Simulation summary

Compound, Space group, System, Functional, Result, measured
CuGaS2, P4/mmm, -, SevenNet-0 (machine-learned potential), volume 16.3 Å³/atom, CuGaS2 (I-42d): volume 18.75 Å³/atom (diffraction)
Pd4Y3, No. 148, "neutral palladium vacancy defect (site 1 of 3), supercell of 28 atoms", BLYP, density of states within about 0.4 eV of the Fermi level 0.576 states/eV per atom, -
ZrO2, P42/nmc, "(100) surface, 7.2 Å film", DFT (PBE), ionization energy 6.01 eV, -
In2GaSb3, P3m1, "(11-20) surface, 9.0 Å film", DFT (PBEsol), ionization energy 4.59 eV, -